Computed values

According to HSE06, YMn2Ga2C in P4/mmm has a heat of formation of -0.24 eV/atom.

At the r²SCAN+SOC level, monoclinic Ag₂HgSnS₃Se in Cm, No. 8 shows a calculated band gap Eg of 0.19 eV.

At the HSE06 level, trigonal CdZn₃Se₄ in P3m1, No. 156 shows a calculated Eg (direct) of 1.911 eV. Measurements on CdZn3Se4 (alloy, F-43m) find a band gap of 2.46 eV (film, 15 K, photoluminescence).

At the LDA level, trigonal K₆O₂S in P3̄1m, No. 162 (P = 6 GPa) (remark: without LO-TO splitting) shows a maximum zone-center phonon frequency (no LO-TO splitting) of 366 cm⁻¹.